ordered HgSe0.5Te0.5 (11-20) (P3m1, No. 156), 9.1 Å thick layer / LDA / E_vac − E_VBM 5.5 eV
SnCSi6 (Pm, No. 6) / MACE-MPA-0 (machine-learned potential) / bulk modulus B0 75 GPa
InAl5P3As3 (0 1 0) (Cm, No. 8), 17.9 Å thick layer / HSE06@PBE / E_vac − E_VBM 5.7 eV
CoAgCu3 (Imm2) / PBEsol / ΔEf 0.2 eV atom⁻¹
zirconium(III) bromide (ZrBr3) (P6_3/mcm, No. 193), neutral Va_Zr center, 24-atom supercell, Zr-rich conditions / optB88-vdW (remark: doubtful: it includes the strain energy of another functional's geometry) / formation enthalpy 1.4 eV
Nb2TiBa3O9 (P-3m1, No. 164) / SevenNet-l3i5 (machine-learned potential) / shear modulus (VRH average) 79.19 GPa / Young's modulus (Voigt–Reuss–Hill average) 202.8 GPa / max. Γ phonon freq. (computed cell) 565.6 cm⁻¹ / mixing energy relative to BaTiO3 and BaNbO3 in the Pm-3m structure -6.588 meV/atom / VRH Poisson's ratio 0.281 / polycrystalline P-wave velocity 6.441 km/s
rock-salt sodium bromide, Pb_Na center, 1 out of 16 / r2SCAN (remark: doubtful: it includes the strain energy of another functional's geometry) / substitutional energy 4.3 eV
hcp scandium / PBE / density of electronic states g(E) within roughly 0.2 eV on either side of the Fermi level 1.907 states/eV per atom / avg. Fermi velocity vF 2.477 10⁵ m/s
AlGa2PAs2 (11-20) (P3m1, No. 156), 7.9 Å thick layer / PBEsol+D3 / E_vac − E_VBM 5.2 eV
Al6TaTi (0 1 0) (C2/m, No. 12), 3.8 Å thick layer / PBE / density of electronic states g(E) within roughly 0.2 eV on either side of the Fermi level 0.927 states/eV per atom
VNb3Ta2N6 (P3m1, No. 156), O_N center (site 6 of 6), 16.7% O doping / r2SCAN / unit-cell parameter a 2.927 angstrom / lattice constant c 17.25 angstrom / mean distance between the dopant and its 6 nearest neighbours 2.284 angstrom / change in cell volume per atom 1.676 %
ordered AlP0.5As0.5 (11-20) (R3m, No. 160), 3.9 Å thick layer / PBEsol / mean nearest-neighbour distance 2.328 angstrom / separation of the film's two opposite outermost atomic planes 2.560 angstrom / minimum interatomic distance 2.293 angstrom
MoHfN2 (P3m1, No. 156), neutral Va_N center, simulation box of 36 atoms / r2SCAN / mean outward relaxation of the nearest neighbours around the defect -0.011 angstrom / maximum host-atom displacement 0.137 angstrom
ditantalum pentoxide (Ta2O5) (Cmmm, No. 65) / PBEsol / ΔEf -2.8 eV atom⁻¹ [observed: Ta2O5 (β, orthorhombic): formation enthalpy = -2047.3 kJ/mol]
ordered Zr0.5Ti0.5N (P4/mmm, No. 123) / PBEsol / density of electronic states g(E) within roughly 0.2 eV on either side of the Fermi level 0.401 states/eV per atom / avg. Fermi velocity vF 7.560 10⁵ m/s
Hg2ZnS2Se (P3m1) / LDA / calculated band gap 0.0 eV
B20 BeAu (0 0 1), 4.7 Å thick layer / PBEsol / work function 4.8 eV
RuAl2 (P-3m1), (10-10) surface, 4.9 Å film / PBEsol / mean nearest-neighbour distance 2.453 angstrom / separation of the film's two opposite outermost atomic planes 3.681 angstrom / minimum interatomic distance 2.436 angstrom
wurtzite gallium monophosphide, neutral H_i center, 36-atom supercell, Ga-rich conditions / revPBE+D3(BJ) (remark: doubtful: it includes the strain energy of another functional's geometry) / formation enthalpy 1.8 eV
NaCl-type gallium monoarsenide / LDA / mean atomic volume 19 Å3/atom [observed: GaAs (F-43m): volume = 22.59 Å³/atom (diffraction)]
C15 Ir2Y (Fd-3m, No. 227), neutral Va_Ir center, simulation box of 24 atoms / PBEsol / density of electronic states g(E) within roughly 0.4 eV on either side of the Fermi level 0.723 states/eV per atom
ordered TiPtGe0.5Si0.5 (R3m, No. 160), neutral Ge_Ti center (site 1 of 2), relative to the pure elements, supercell of 24 atoms / PET-MAD-S 1.6+D3(BJ) (machine-learned potential) / formation enthalpy 2.5 eV
Ta5ZrC6 (P-3m1, No. 164) / rev-vdW-DF2 / density of electronic states g(E) within roughly 0.4 eV on either side of the Fermi level 0.298 states/eV per atom
GaAl2PAs2 (1 0 0) (Imm2, No. 44), 5.9 Å thick layer / PBE (remark: doubtful: it includes the strain energy of another functional's geometry) / surface energy 0.8 J/m^2
NbCu2 (Fd-3m), Ni substituting for Cu, 1 in 16 / PBEsol / unit-cell parameter a 6.830 angstrom / mean distance between the dopant and its 6 nearest neighbours 2.422 angstrom / change in cell volume per atom -0.375 %
PtSnHfSe6 (P3m1, No. 156), neutral Hf_Pt center, relative to the pure elements, supercell of 36 atoms / r2SCAN+rVV10 (remark: doubtful: it includes the strain energy of another functional's geometry) / formation enthalpy -2.2 eV
tetragonal tungstia (1 0 0) (P4/ncc, No. 130), 13.1 Å thick layer / HSE06 / calculated minimum direct band gap 2.327 eV [observed: bulk WO3 (P21/c): smallest direct gap = 3.5 eV (direct optical gap, photoelectrochemical)]
BiSnSbTe4, neutral Va_Te center (next to 3 Bi and 3 Sn) in a sheet, relative to the pure elements, supercell of 28 atoms / MACE-MPA-0 (machine-learned potential) / formation enthalpy 1.4 eV
CdLi (0 0 1) (Fd-3m, No. 227), 11.3 Å thick layer / LDA / surface energy 0.9 J/m^2
FeAlO3 (R32), Mn substituting for Fe, 1 in 8 / r2SCAN+rVV10 / total spin moment ms of the cell 1 Bohr magnetons / maximum spin magnetic moment on a single atom 3.781 Bohr magnetons
ordered SnS0.5SeTe0.5 (Pm, No. 6), atomically thin sheet, 2L / PBEsol (remark: doubtful) / work function 5.5 eV
Zr2N (0 0 1) (P4_2/mnm, No. 136), 8.2 Å thick layer / PET-OMat-S (machine-learned potential) / surface energy 2.0 J/m^2